DFT results

r2SCAN+rVV10 run on Hg3Te2Br2 (space group I213) finished: bulk modulus = 23 GPa
r2SCAN+rVV10 run on Mg₃Te₂Se (space group Cc, no. 9) finished: average volume per atom = 30.7 Å³/atom
r2SCAN+rVV10 run on AuGeTe (space group P2₁3, no. 198) finished: plasma frequency ωp along a = 3.63 eV, ωp,b = 3.63 eV, plasma energy along the c direction = 3.63 eV, largest principal plasma frequency = 3.63 eV
phonons alone in r2SCAN, at 300 K run on B2 nickel monoaluminide (space group Pm-3m, no. 221) finished: electron mean free path λ at 300 K (r2SCAN, with any SOC correction) = 18.9 nm, phonon-limited electrical resistivity at 300 K (r2SCAN, including any spin-orbit correction) = 5.48 μΩ cm
PBEsol run on ZnCu₂Sr₂O₂S₂ (space group I4/mmm, no. 139) finished: total magnetic moment per atom = 0.00 μB per atom
r2SCAN run on pyrochlore erbium hafnate (remark: 4f moments left out) finished: total magnetic moment per atom = 0.00 μB per atom
a thermal average over PBEsol's bands (fitted to HSE06's) run on AgRbO₂ (space group Cmcm, no. 63) finished: n-type conductivity effective mass from HSE06 bands = 1.637 m_e
r2SCAN run on RuMoZr₂ (space group Fm-3m, no. 225) finished: calculated energy band gap = 0.00 eV
isotropic Eliashberg theory in r2SCAN run on InTi₂N MAX phase finished: isotropic Eliashberg Tc = 1.1 K; vs experimental value: superconducting temperature = 7.5 K
r2SCAN run on Zn2OSe (space group I-42d) finished: calculated energy band gap = 1.15 eV
G0W0 from r2SCAN run on pyrochlore lanthanum hafnate finished: G0W0 Fermi surface complexity factor for holes = 1.7, minimum directional hole effective mass (G₀W₀) = 2.00 m_e, hole mass mh at the G_0W_0 level (max. over directions) = 2.00 m_e, assured Fermi surface complexity factor for holes from G0W0 = 1.5, assured hole DOS mass mdh from single-shot GW = 2.54 m_e
r2SCAN run on ZnLuPO (space group R-3m, no. 166) finished: total magnetic moment per atom = 0.00 μB per atom
r2SCAN0 run on SrSm2Al2O7 (space group I4/mmm) (remark: 4f levels left out) finished: calculated min. direct gap = 6.51 eV, calculated band-gap energy (incl. SOC) = 6.15 eV
r2SCAN+U run on TiMnLa₂O₆ (space group P2₁/c, no. 14) finished: calculated energy band gap = 2.22 eV
r2SCAN run on Al₃BaSi (space group I4mm, no. 107), (103) face finished: surface formation energy = 0.67 J/m2
AMSET (on r2SCAN's bands) run on BaNaTeF (space group P4/nmm, no. 129), wavelength: 230, thickness: 2000, diameter: 50, bias: 3, gap: HSE06, bands: semilocal finished: electron mobility (μe) in the PD = 6.3 cm2/V·s, photodiode hole mobility μh = 5.3 cm2/V·s
HSE06 run on chalcopyrite silver gallium selenide, temperature: 300 finished: κL along the highest-κL direction (BTE, HSE06, 300 K) = 1.25 W/mK, HSE06-BTE average κ_lat at 300 K with no isotope scattering = 1.23 W/mK, τ_4ph⁻¹/τ_tot⁻¹ for heat-carrying phonons at T = 300 K (HSE06, Boltzmann equation) = 25.9 %, phonon mean free path at 50% cumulative lattice thermal conductivity at 300 K (BTE, HSE06) = 34.2 nm, a-axis lattice thermal conductivity at 300 K (BTE, HSE06) = 1.25 W/mK, lattice thermal conductivity κb at 300 K from HSE06 BTE calculations = 1.25 W/mK; vs experimental value: thermal conductivity = 1.1 W/(m K) (single crystal, in the basal plane)
r2SCAN run on Zn₁₁Ca (space group I4₁/amd, no. 141), (100) face finished: electron work function = 3.76 eV
r2SCAN+U+rVV10 run on TiBa₂OF₆ (space group Cc, no. 9) finished: smallest splitting between the lowest and next conduction bands near the conduction band minimum = 0.00 eV, electron effective mass in the lightest direction = 1.35 m_e, splitting between the spin-up and spin-down conduction band minima = 0.00 eV, CB to CB+1 separation ΔE at the CBM k-point = 0.03 eV, minimum splitting between the top two valence bands near the VBM = 0.00 eV, hole effective mass in the lightest direction = 0.97 m_e
r2SCAN+rVV10 run on Y₄Te₇ (space group C2/m, no. 12) finished: modulus of rigidity = 22 GPa, Young's modulus E = 57 GPa
r2SCAN run on Cu₅Ni₃ (space group R-3m, no. 166) finished: bulk modulus = 182 GPa
r2SCAN+U run on CaCr3(P2O7)2 (space group P21/c) finished: average volume per atom = 12.1 Å³/atom
HSE06 run on HgTeO₄ (space group C2/c, no. 15) finished: calculated min. direct gap = 3.53 eV, calculated band-gap energy (incl. SOC) = 3.49 eV, crystal density = 6.19 g/cm3, formation energy ΔEcp relative to the most competing phases = 9 meV atom⁻¹
r2SCAN run on calcium metagermanate perovskite (space group Pnma, no. 62), (001) face finished: surface formation energy = 1.33 J/m2
Boltzmann equation in the hybrid HSE06 run on In₃AgAs₂Te₂ (space group P-4m2, no. 115) (remark: k-mesh untested) finished: anisotropy factor κ_lat(max)/κ_lat(min) at T = 300 K from the BTE with the HSE06 hybrid functional = 1.92, lattice contribution to the thermal conductivity at 300 K, minimized over direction (Boltzmann equation, HSE06 hybrid functional) = 1.83 W/mK, average κL at 300 K (HSE06, BTE) = 2.96 W/mK
the Boltzmann equation for a metal (on r2SCAN's electron-phonon coupling, with PBEsol's spin-orbit correction) run on ordered Hf₀.₂Zr₀.₈N (space group I4/m, no. 87) finished: electron mean free path λ at 300 K (r2SCAN, with any SOC correction) = 4.6 nm, phonon-limited electrical resistivity at 300 K (r2SCAN, including any spin-orbit correction) = 17.38 μΩ cm, ρ(300 K) for 8 nm × 8 nm wire (r2SCAN, SOC-corrected where applicable) = 21.7 μΩ cm, Drude relaxation time at 300 K (r2SCAN, with any spin-orbit correction) = 4.5 fs, resistivity anisotropy ρ_max/ρ_min = 1.19, ρph(300 K) along the most conductive axis = 15.52 μΩ cm
r2SCAN+rVV10 run on BaCuScTe3 (space group Cmcm) finished: modulus of rigidity = 26 GPa, Young's modulus E = 65 GPa
HSE06 run on Rb3Ag3P2 (space group R-3m) finished: calculated min. direct gap = 2.00 eV
r2SCAN run on Sn₆CuY₂ (space group Cmmm, no. 65), (151) face finished: electron work function = 4.16 eV
r2SCAN run on AuPd₃Hf₂ (space group P4mm, no. 99), spin polarization neglected finished: average volume per atom = 17.2 Å³/atom
r2SCAN run on perovskite TiYO₃ finished: total magnetic moment per atom = 0.20 μB per atom; vs experimental value: saturation moment per atom = 0.16 μB (orthorhombic GdFeO3-type perovskite, single crystal, magnetometry)
HSE06 run on SnBeNa₂S₄ (space group I-4, no. 82) finished: calculated energy band gap = 3.53 eV